formula & space group & system & method & result & lab value \\
\hline
Ga2Se5 (gallium selenide) & Cc, #9 & - & HSE06 hybrid DFT & calculated minimum direct energy gap 2.28 eV; calculated band gap including spin-orbit coupling 2.10 eV & - \\
Tl2BaO2 (thallium barium oxide) & R-3m, #166 & - & HSE06 hybrid DFT & calculated minimum direct energy gap 2.58 eV & - \\
BaLaCuTe3 (barium lanthanum copper telluride) & Pnma, #62 & - & HSE06 hybrid DFT & calculated minimum direct energy gap 1.37 eV & - \\
SrGa2O4 (strontium gallium oxide) & Ama2, #40 & - & HSE06 hybrid DFT & calculated minimum direct energy gap 4.53 eV; calculated band gap including spin-orbit coupling 4.53 eV; mass density 4.67 g/cm3; formation energy with respect to competing phases 25 meV atom⁻¹ & SrGa2O4 (phase not stated): optical gap 4.7 eV (optical absorption) \\
NaInTe2 (sodium indium telluride) & I4/mcm, #140 & - & HSE06 hybrid DFT & calculated minimum direct energy gap 1.59 eV; calculated band gap including spin-orbit coupling 1.30 eV; mass density 5.16 g/cm3; formation energy with respect to competing phases 20 meV atom⁻¹ & - \\
gamma-In2Se3 & - & - & HSE06 hybrid DFT & calculated minimum direct energy gap 1.96 eV & band gap 1.81 eV (γ) \\
hexagonal GeSb2Te4 & - & - & HSE06 hybrid DFT & calculated minimum direct energy gap 0.66 eV; calculated band gap including spin-orbit coupling 0.23 eV & - \\
double perovskite Ba2MnWO6 & - & - & r2SCANh & calculated minimum direct energy gap 2.77 eV; calculated band gap including spin-orbit coupling 2.76 eV; mass density 7.36 g/cm3; formation energy with respect to competing phases -60 meV atom⁻¹ & - \\
Zn2SiSe4 & I-42m, #121 & - & HSE06 hybrid DFT & calculated minimum direct energy gap 3.26 eV; calculated band gap including spin-orbit coupling 3.11 eV & - \\
SrSb2O4 & C2/m & - & HSE06 hybrid DFT & calculated minimum direct energy gap 4.23 eV & - \\
AgAsS & Pnma, #62 & - & HSE06 hybrid DFT & calculated minimum direct energy gap 0.71 eV & - \\
Sn9(SCN)7NSF8 & Cm, #8 & treated as non-magnetic & HSE06+D3 & calculated minimum direct energy gap 3.11 eV; mass density 3.51 g/cm3 & - \\
CuAlGeTe4 & I-4 & - & HSE06+D3 & calculated minimum direct energy gap 1.49 eV; calculated band gap including spin-orbit coupling 0.45 eV; mass density 5.77 g/cm3; formation energy with respect to competing phases 7 meV atom⁻¹ & - \\
MgSb2O6 & P42/mnm & - & HSE06 hybrid DFT & calculated minimum direct energy gap 3.27 eV; calculated band gap including spin-orbit coupling 3.28 eV & optical gap 4.3 eV (powder, optical), band gap 4.05 eV (powder, UV-vis diffuse reflectance) \\
Na2MgSi2O6 & Fdd2 & - & HSE06 hybrid DFT & calculated minimum direct energy gap 6.20 eV & - \\
Hg2CdZnS4 (mercury cadmium zinc sulfide) & I-42m, #121 & - & HSE06 hybrid DFT & calculated minimum direct energy gap 1.37 eV & - \\
monoclinic Ag3VO4 & - & - & HSE06 hybrid DFT & calculated minimum direct energy gap 2.46 eV; calculated band gap including spin-orbit coupling 2.04 eV & - \\
c-BN & - & - & HSE06 hybrid DFT & calculated minimum direct energy gap 10.61 eV & BN (hexagonal (layered), P63/mmc): smallest direct gap 6.42 eV (film, 300 K, photocurrent excitation spectroscopy) \\
kesterite Cu2ZnSnSe4 & I-4, #82 & - & HSE06 hybrid DFT & calculated minimum direct energy gap 0.78 eV; calculated band gap including spin-orbit coupling 0.70 eV & band gap 0.95 eV (tetragonal (kesterite or stannite), 300 K, spectroscopic ellipsometry) \\
Ba2CdCl6 (barium cadmium chloride) & P21/c, #14 & - & HSE06 hybrid DFT & calculated minimum direct energy gap 5.68 eV & - \\
Cu2Nb8O21 & C2/m & - & HSE06 hybrid DFT & calculated minimum direct energy gap 2.30 eV; calculated band gap including spin-orbit coupling 2.26 eV; mass density 5.93 g/cm3; formation energy with respect to competing phases 36 meV atom⁻¹ & band gap 1.65 eV (powder, UV-vis diffuse reflectance) \\
Ca3La4O9 & Cc & - & HSE06 hybrid DFT & calculated minimum direct energy gap 5.45 eV & - \\
rock salt CdS & Fm-3m, #225 & - & HSE06 hybrid DFT & calculated minimum direct energy gap 2.77 eV; calculated band gap including spin-orbit coupling 1.23 eV & CdS (P63mc): band gap 2.4 eV (295 K); CdS (hexagonal, P63mc): band gap 2.42 eV \\
K2HgGeTe4 & I-42m, #121 & - & HSE06 hybrid DFT & calculated minimum direct energy gap 1.20 eV; calculated band gap including spin-orbit coupling 0.85 eV & - \\